Computed values

| Crystal | Symmetry | System | Theory | Remark | Result | experimental value |
|---|---|---|---|---|---|---|
| Pb2CdSnSe2S2 | Pm | +1.6% (100) biaxial strain | HSE06 | - | calculated smallest direct gap 0.372 eV | - |
| Ca2HfGeO6 | I4/m | - | evGW@r²SCAN | - | calculated smallest direct gap 7.664 eV; median energy of the optical transitions 12.67 eV | - |
| C12H12O4 | C2/m | pressurized to 4.5 GPa | optB88-vdW | - | calculated smallest direct gap 4.065 eV | - |
| Sc2InGaO6 | R3 | - | mBJ | - | calculated smallest direct gap 5.216 eV | - |
| Sr3WO6 | C2/m | +2% biaxial strain in the (010) plane | r²SCAN0 | - | calculated smallest direct gap 5.629 eV | - |
| Cu2SnTe3 | Imm2 | +1% biaxial strain in the (010) plane | HSE06 | doubtful | calculated smallest direct gap 0.276 eV | - |
| BaSrNH | Cm | - | PBEsol | - | calculated smallest direct gap 1.854 eV | - |
| cubic germanium(II) telluride | - | - | HSE06 | doubtful | calculated smallest direct gap 0.463 eV | - |
| Sc2Te3 | Fddd | - | r²SCANh | - | calculated smallest direct gap 0.782 eV | - |
| AlBiO3 | C2/m | +1% (001) biaxial strain | PBEsol | - | calculated smallest direct gap 2.860 eV | - |
| Bi2OS2 | P4/nmm | - | DD-PBE0 | - | calculated smallest direct gap 1.197 eV | optical gap = 0.99 eV (from a Tauc plot that assumes a direct transition, at an unstated temperature, by diffuse reflectance, on a powder) |
| thortveitite-type scandium digermanate | - | - | HSEsol | - | calculated smallest direct gap 6.195 eV | - |
| Ba2Ag2Te2Se | C2/m | - | HSE06 | - | calculated smallest direct gap 1.976 eV | - |
| C16H6S6 | C2/c | pressurized to 1.5 GPa | rev-vdW-DF2 | - | calculated smallest direct gap 1.630 eV | - |
| TlGaSSe | P6_3mc | uniaxial [11-20] strain of +2.4% | r²SCAN+D3(BJ) | - | calculated smallest direct gap 0.336 eV | - |
| CuNbS3 | R-3 | - | GW (G0W0@HSE06) | - | calculated smallest direct gap 0.735 eV; median energy of the optical transitions 1.702 eV | - |